Simulation summary

We ran GGA-PBEsol on Ag and found that its density of states within about 0.2 eV of the Fermi level is 0.265 states/eV per atom and its mean Fermi velocity is 14.12 10⁵ m/s.
We ran r²SCAN on LaYScAlO₆ (R3) ((101̄0) plane strained biaxially by +0.8%) and found that its energy relative to the unstrained cell is 1.306 meV/atom and its mean in-plane stress, positive in tension is 2.474 GPa.
When AgCuO₄ (Amm2) is calculated with PBE+rVV10L, the density of states within about 0.2 eV of the Fermi level is 0.722 states/eV per atom.
We ran DFT-LDA on V₂W₂Se₇Te (P3m1) (remark: doubtful: it includes the strain energy of another functional's geometry) and found that its formation energy is -0.59 eV/atom.
When rock-salt BaS (Fm3̄m) is calculated with r²SCAN, the melting point is 2337 K. Experiment gives it a melting point of 2500 K (CRC Handbook value).
We ran r²SCAN on Zr₄SiO₁₀ (R3̄m) (lattice fixed to that of Zr₄TiO₁₀) and found that its theoretical band gap is 2.94 eV.
When InScO₃ (C2/m) (lattice fixed to that of InGaO₃) is calculated with GGA-PBEsol, the hole mass (harmonic mean over directions) is 2.156 m_e.
When GaN ((112̄0) plane strained biaxially by +1.2%) is calculated with GGA-PBEsol, the lowest optical phonon at the zone centre (negative if imaginary) is 136.8 cm⁻¹, the mean electronic relative permittivity is 5.968 and the long-wavelength refractive index (mean over directions) is 2.443. When unstrained GaN (P63mc) is measured, the electronic permittivity is 5.5. When unstrained GaN (wurtzite, P63mc) is measured, the refractive index is 2.33 (visible range).
When Pb₂SSe (P4/mmm) is calculated with DFT-LDA, the volume is 26.4 Å³/atom.
When LuAgNF (R3m) is calculated with PET-MAD-S 1.6+D3(BJ) (machine-learned potential) (remark: without LO-TO splitting), the highest zone-center phonon is 491 cm-1.
When Na₅Mn₇O₁₆ (P2/m) is calculated with r²SCAN, the largest spin moment on one atom is 3.850 μB.
We ran GGA-PBEsol on CaCd2Sb2 (P-3m1) and found that its volume is 27.7 Å³/atom. Experiment gives CaCd2Sb2 (P-3m1) a volume of 28.44 Å³/atom (diffraction).
We ran GGA-PBE on cubic Cs3Sb (Fm-3m) (+2.4% uniaxial strain along [110]) and found that its hole mass (harmonic mean over directions) is 0.642 m_e.
When Ga₂SeS (P6̄m2) ((0001) plane strained biaxially by -1.5%) is calculated with HSE06@PBE, the theoretical band gap is 2.05 eV.
When ScAlO3 (Cm) (-3.6% uniaxial strain along [001]) is calculated with GGA-PBEsol, the electron effective mass is 0.70 m_e.
When Mg₂Hg₃Te₅ (Imm2) (sheared by +1.5% between the [100] and [010] axes) is calculated with GGA-PBEsol, the mean distance to the nearest neighbour is 2.798 Å, the shortest distance from Te to its first shell of neighbours is 2.786 Å and the longest distance from Te to its first shell of neighbours is 2.827 Å.
We ran GGA-PBEsol on Ta₂W₃C₂N₃ (P3m1) (+1% (0001) biaxial strain, out-of-plane dimension fixed) and found that its mean distance to the nearest neighbour is 2.199 Å, its shortest distance from N to its first shell of neighbours is 2.187 Å and its longest distance from N to its first shell of neighbours is 2.260 Å.
We ran GGA-PBEsol on β-Si₃N₄ (uniaxial strain ∥ [0001]: +2%) and found that its lowest optical phonon at the zone centre (negative if imaginary) is 169.8 cm⁻¹ and its mean electronic relative permittivity is 4.334. When unstrained Si3N4 (P63/m) is measured, the electronic permittivity is 4.
When SiMoN₂F₄ (Amm2) is calculated with PBE+D3(BJ) (remark: doubtful), the hole mass (harmonic mean over directions) is 1.645 m_e.
When SrPbTi2O6 (I-42m) is calculated with SevenNet-l3i5+D3(BJ) (machine-learned potential), the volume is 12.1 Å³/atom.
We ran SCAN on In2Ga2AlN5 (R3m) and found that its theoretical smallest direct gap is 1.989 eV.
We ran MACE-MPA-0 (machine-learned potential) on Mn (Im-3m) and found that its bulk modulus is 115 GPa. As measured, Mn (α, I-43m) has a bulk modulus of 120 GPa.
When PbSn₃S₄ (R3̄m) (at 1.5 GPa) is calculated with GGA-PBE, the volume is 24.8 Å³/atom.
We ran PBE+U on double perovskite Ba2NiMoO6 (Fm-3m) and found that its formation energy is -2.52 eV/atom.